{"compound": "HfNbN2", "space_group": "P4/mmm", "method": "PET-OMAD-S (machine-learned potential)", "average volume per atom [Å3/atom]": 10.9}
{"compound": "rocksalt NaBr", "system": "(111) biaxial strain, ε = +1.5%", "method": "PET-MAD-S 1.6 (machine-learned potential)", "average volume per atom [Å3/atom]": 26.8, "experimental value": "unstrained NaBr (Fm-3m): volume = 26.65 Å³/atom (305 K, diffraction)"}
{"compound": "hexagonal ordered In0.5Ga0.5Te", "space_group": "P-6m2", "method": "PBE+D3(BJ)", "average volume per atom [Å3/atom]": 32.5}
{"compound": "monoclinic Mg10GeBi", "space_group": "C2", "system": "(001) biaxial strain, ε = +1.6%", "method": "LDA", "average volume per atom [Å3/atom]": 22.0}
{"compound": "trigonal Pb3C2Ge", "space_group": "P3m1", "system": "(0001) biaxial strain, ε = +1.5%", "method": "MACE-MPA-0 (machine-learned potential)", "average volume per atom [Å3/atom]": 22.8}
{"compound": "PtCoSi", "space_group": "Pm", "method": "MACE-MPA-0 (machine-learned potential)", "average volume per atom [Å3/atom]": 13.0}
{"compound": "orthorhombic AlB5As6", "space_group": "Amm2", "system": "at p = 1 GPa", "method": "PBE+D3(BJ)", "average volume per atom [Å3/atom]": 17.9}
{"compound": "NiCu4", "space_group": "R-3m", "system": "+2.4% uniaxial strain along [0001]", "method": "PET-OMat-S (machine-learned potential)", "average volume per atom [Å3/atom]": 11.7}